We ran SevenNet-l3i5 (machine-learned potential) on InGaAl4N3P3 (Cm) (uniaxially strained by +3% along [100], zero transverse strain) and found that its energy difference ΔE with respect to the unstrained lattice is 6.102 meV/atom and its uniaxial normal stress (compression negative) is 4.045 GPa.
When CuV<sub>2</sub>O<sub>6</sub> (P-1, triclinic) (+0.5% uniaxial strain along [001]) is calculated with DFT-HSE06, the maximum local spin moment is 0.769 μ_B, the energy difference ΔE with respect to the unstrained lattice is 0.067 meV/atom and the uniaxial normal stress (compression negative) is 0.381 GPa. In experiments on CuV2O6 (P-1), the ordered moment is 0.72 μB (for Cu, assuming one of two possible magnetic structures, extrapolated to 0 K, by neutron diffraction, on a powder).
When Co<sub>4</sub>Al<sub>3</sub>Si (P4/mmm, tetragonal) is calculated with DFT-PBEsol, the lowest q = 0 optical phonon frequency ν<sub>opt</sub> (minus sign if imaginary) is 126.9 cm⁻¹.
When RbScGeBr3Cl3 (P1) is calculated with DFT-r2SCAN, the average bond length from Br to its 2 closest atoms is 2.726 Å.
We ran r2SCAN+rVV10 on LaPtCuGa (R3m) and found that its formation energy per atom is -0.72 eV per atom.
We ran LAK on Ag<sub>2</sub>CdSnS<sub>2</sub>Se<sub>2</sub> (Fmm2, orthorhombic) and found that its reciprocal of the direction-averaged inverse hole effective mass is 0.327 mₑ.
When AgCu<sub>2</sub>SbSe<sub>4</sub> (I-42m, tetragonal) is calculated with PET-MAD-S 1.6 (machine-learned potential), the lowest q = 0 optical phonon frequency ν<sub>opt</sub> (minus sign if imaginary) is 31.87 cm⁻¹, the κ<sub>l</sub>,avg (300 K) is 1.245 W/m·K, the lattice thermal conductivity κ<sub>⊥</sub> (normal to c) at room temperature is 1.367 W/m·K, the κ<sub>L</sub> along the c axis at room temperature is 1.000 W/m·K and the average κ<sub>L</sub> at room temperature (isotopically pure) is 1.248 W/m·K.
We ran DFT-r2SCAN on Rb<sub>3</sub>BAs<sub>2</sub> (C2/c, monoclinic) and found that its average volume per atom is 34.9 Å^3/atom. As measured, it has a volume of 34.62 Å³/atom (diffraction).
When Pb<sub>2</sub>Sn<sub>2</sub>HgSe<sub>5</sub> (Cm, monoclinic) is calculated with r2SCANh, the theoretical energy band gap is 1.02 eV.
When ZnAlNO (Pmc21) is calculated with B3PW91, the theoretical energy band gap is 3.78 eV.
We ran DFT-PBEsol on Li<sub>2</sub>PdIn (F-43m, cubic) (remark: without LO-TO splitting) and found that its highest-frequency Γ mode without LO–TO splitting is 382 cm⁻¹.
When VWNbRu (F-43m, cubic) (on the lattice of VWMoRu) is calculated with DFT-PBEsol (remark: doubtful), the mean magnitude of the group velocity on the Fermi surface is 2.903 10⁵ m/s.
When hexagonal Co<sub>3</sub>N (+0.75% uniaxial strain along [0001]) is calculated with DFT-HSE06, the N(E) within ~0.2 eV of E<sub>F</sub> is 0.237 states/eV per atom, the spin polarisation in the vicinity of the Fermi level is -85.12 % and the maximum local spin moment is 2.145 μ_B.
When TiRuNi2 (P4/mmm) is calculated with LAK, the average volume per atom is 12.9 Å^3/atom.
We ran MACE-MPA-0 (machine-learned potential) on Pt<sub>2</sub>CuAl (P4/mmm, tetragonal) and found that its average volume per atom is 14.1 Å^3/atom.
We ran DFT-r2SCAN on CaCu<sub>2</sub>Ge<sub>2</sub> (I4/mmm, tetragonal) and found that its average volume per atom is 17.2 Å^3/atom.
We ran DFT-PBEsol on CuPS<sub>3</sub> (P4<sub>2</sub>/mnm, tetragonal) (+3.6% uniaxial strain along [001], other dimensions held) (remark: doubtful) and found that its static dielectric constant κ is 9.8.
When Hf2ZrS4Te2 (P3m1) is calculated with SCAN+rVV10, the average volume per atom is 24.9 Å^3/atom.
When K<sub>2</sub>Li<sub>2</sub>PtO<sub>4</sub> (C2/m, monoclinic) is calculated with DFT-r2SCAN, the formation energy per atom is -1.50 eV per atom.
When SiTe (Cmc2<sub>1</sub>, orthorhombic) (-3% biaxial strain in the (010) plane, other dimensions held) is calculated with r2SCAN+D3(BJ), the energy difference ΔE with respect to the unstrained lattice is 19.35 meV/atom and the half-trace of the in-plane stress tensor (compression negative) is -3.834 GPa.
When kesterite-type Cu<sub>2</sub>ZnSnS<sub>4</sub> (-1.2% biaxial strain in the (001) plane) is calculated with DFT-r2SCAN (remark: without LO-TO splitting), the highest-frequency Γ mode without LO–TO splitting is 350 cm⁻¹. As measured, unstrained Cu2ZnSnS4 (I-4) has a highest zone-centre phonon of 352 cm⁻¹ (single crystal, polarised Raman scattering).
When RuMn (R-3m, rhombohedral) is calculated with PET-OMat-S (machine-learned potential) (remark: not the ground state), the lowest q = 0 optical phonon frequency ν<sub>opt</sub> (minus sign if imaginary) is 66.82 cm⁻¹.
We ran Stillinger-Weber (force field) on CdHg<sub>3</sub>Se<sub>2</sub>STe (Cm, monoclinic) and found that its average volume per atom is 28.6 Å^3/atom.
When CdHfO<sub>3</sub> (R-3, rhombohedral) (+2.4% biaxial strain in the (10-10) plane, other dimensions held) is calculated with PET-OMAD-S (machine-learned potential) (remark: without LO-TO splitting), the highest-frequency Γ mode without LO–TO splitting is 609 cm⁻¹.